Computed values

r²SCANh run on MnI2 (P-3m1) finished: calculated energy gap = 3.58 eV; vs observed: MnI2 (P-3m1): band gap 4.4 eV (film, 1 layer, scanning tunnelling microscopy and spectroscopy)
r²SCAN+D3 run on CrC6O6 (Pnma) (remark: D3 may have made this false) finished: volume per atom = 14.5 Å³/atom; vs observed: volume 15.90 Å³/atom (diffraction)
an optimally tuned hybrid with spin-orbit coupling run on Sr2ZnSn2OS6 (P-421m), on the r2SCAN structure finished: calculated E_g^dir = 3.94 eV; vs observed: band gap 3.52 eV
MS2 run on CoB (Pnma) finished: spin magnetic moment of Co = 0.37 Bohr magnetons
LDA run on karrooite (MgTi2O5) (Cmcm) finished: C33 = 276 GPa, C44 = 84.1 GPa, C66 = 52.2 GPa
OFR2 run on 1T-TiSe2 (remark: without LO-TO splitting) finished: highest-frequency Γ mode without LO–TO splitting = 302 1/cm
LAK run on NaCl-type KI finished: incompressibility = 15 GPa; vs observed: bulk modulus 11.7 GPa
B3LYP run on Ag3CuS2 (I41/amd), on the r2SCAN structure finished: calculated energy gap = 1.28 eV; vs observed: band gap 1.05 eV (room-temperature tetragonal, powder, 300 K, diffuse reflectance)
G0W0 from r²SCAN run on BaLa2In2Se7 (Pbam), on the r2SCAN+rVV10 structure finished: calculated energy gap = 1.93 eV
LDA run on ceria (CeO2) (Fm-3m) finished: a-axis lattice constant = 5.358 Å; vs observed: a = 5.41 Å (fluorite, 273 K, regression of lattice parameter data, value at 0 C)
PBEsol run on corundum-type V2O3 (R-3c) finished: orientation-averaged shear modulus G = 121 GPa, E_iso = 314 GPa, polycrystalline Poisson's ratio ν = 0.294, C11 = 367 GPa, C12 = 163 GPa, C13 = 205 GPa; vs observed: shear modulus 80.18 GPa (α-Al2O3 type (trigonal), single crystal, 273 K, Hill average, ultrasonic pulse), Poisson's ratio 0.294 (α-Al2O3 type (trigonal), single crystal, 298 K, Hill average, ultrasonic pulse), C11 216 GPa (trigonal, single crystal, 293 K, ultrasonic), C12 71.5 GPa (high-temperature metallic phase, 298 K), C13 148 GPa (trigonal, single crystal, 293 K, ultrasonic)
LDA run on tetragonal LiYF4 finished: orientation-averaged shear modulus G = 33.6 GPa, E_iso = 90.4 GPa, polycrystalline Poisson's ratio ν = 0.344, C11 = 135 GPa, C12 = 65.7 GPa, C13 = 74.6 GPa; vs observed: shear modulus 32 GPa, Young's modulus 75 GPa, Poisson's ratio 0.31 (Voigt average of ultrasonic elastic constants), C11 121 GPa (ultrasonic), C12 60.9 GPa (tetragonal, single crystal, 298 K), C13 52.6 GPa (tetragonal, single crystal, 298 K)
r²SCAN+D4 run on C (Fd-3m) finished: static k value = 5.8; vs observed: static permittivity 5.7 (diamond, CVD)
SCAN run on fluorite-type SrCl2 (Fm-3m) finished: volume per atom = 27.9 Å³/atom; vs observed: volume 28.23 Å³/atom (diffraction)
PBE+D3 run on spinel MgCr2O4 (remark: in its own antiferromagnetic order) finished: magnetic moment = 0.00 Bohr magnetons per atom
vdW-DF2 run on GaBr3 (P21/c) finished: a-axis lattice constant = 9.181 Å, b-axis length = 5.724 Å, length of lattice vector c = 11.248 Å, interaxial angle β = 107.52 degrees